With r²SCAN, we obtain for Li2Pt3SN8 (#166) a cell volume per atom of 10.8 A^3/atom.

With GGA-PBE, we obtain for neutral hydrogen in an interstitial position in InAlAsSb (#160) (28-site supercell, all Δμ = 0 relative to the elemental phases) (remark: doubtful: it includes the strain energy of another functional's geometry) a formation energy E_f of 0.79 eV.

Calculations on a 2D sheet of TiSSe (#164) (4 layers thick) with PBE+D3(BJ) yield a density of states at the Fermi energy of 0.206 states/eV per atom.

With vdW-DF-cx, we obtain for Zr substituting for Hf in Hf (Cmcm) (under +0.75% of biaxial strain in the (10-10) plane, 6.25% Zr) a density of states within about 0.4 eV of the Fermi energy of 0.892 states/eV per atom.

With GGA-PBEsol, we obtain for intermetallic IrPd (#123) a calculated band gap of 0.00 eV.

Calculations on the (11-20) surface of BeCdSSe (R3m) (3.9 Å film) with GGA-PBE yield an EA of 3.43 eV.

With PET-OMAD-S (machine-learned potential), we obtain for intermetallic TaW (#67) a cell volume per atom of 16.6 A^3/atom.

With PBE+D3(BJ), we obtain for a sheet of In2SeS (Cm) (1 layer) an EA of 4.43 eV.

With DFT-LDA, we obtain for Al2GaB3P6 (#8) (remark: doubtful) an electron effective mass m* of 0.34 m0.

With GGA-PBEsol, we obtain for a tungsten dopant on a titanium site in CrTiCN (#160) (25% W doping, +2% biaxial strain in the (0001) plane) (remark: not the ground state; doubtful) a density of states within about 0.4 eV of the Fermi energy of 0.554 states/eV per atom and a DOS spin polarization near EF of 30.88 %.

With revPBE, we obtain for the (0001) surface plane of Ni3Sn-type Ti3In (7.1 Å thick) (remark: doubtful: it includes the strain energy of another functional's geometry) a surface energy of 1.71 J m⁻².

In the lab, MgO (Fm-3m) shows a mean surface energy of 1 J/m² (298 K). With r2SCAN+D4, we obtain for the (110) surface of MgO (F-43m) (4.9 Å film) (remark: doubtful: it includes the strain energy of another functional's geometry) a surface energy of 1.58 J m⁻².

With DFT-LDA, we obtain for a fluorine dopant on an oxygen site (site 3 of 3) in SbPO5 (#15) (1 out of 20) a lattice parameter a of 6.794 Å, a length of lattice vector b of 8.219 Å, a unit-cell edge length c of 7.060 Å, an avg. dopant–NN distance of 1.576 Å and a relative variation of the volume per atom of 3.537 %.

With DFT-LDA, we obtain for the (111) surface plane of intermetallic IrSn2 (#225) (14.7 Å thick) a density of states within about 0.2 eV of the Fermi energy of 0.589 states/eV per atom.

Measurements on NbFeSb (F-43m) find a band gap of 0.51 eV (at an unstated temperature, from high-temperature transport measurements). Calculations on half-Heusler NbFeSb with GGA-PBEsol yield a calculated largest spacing between adjacent energy levels near the Fermi level of 0.520 eV and a calculated HOMO-LUMO energy gap ΔEHL of 0.520 eV.

Experiment gives MgZnO2 (alloy, P63mc) a band gap of 4.5 eV (film). With HSE, we obtain for the magnesium zinc oxide MgZnO2 (#156) a calculated band gap of 3.52 eV.